DFT results

Compound; Symmetry; experimental value; Theory; Magnetic moment [μB/atom]
WN; Pm-3m, #221; -; r²SCAN; 0.00
LiCuVO4; Imma; saturation moment per atom 0.1643 μB (single crystal, in a saturating field, along c, 1.3 K, pulsed-field magnetisation); r2SCAN+U; 0.00
Zr6In2C; Fm-3m, #225; -; r²SCAN; 0.27
Cu2NiCoTe8; P-3m1, #164; -; r2SCAN+rVV10; 0.00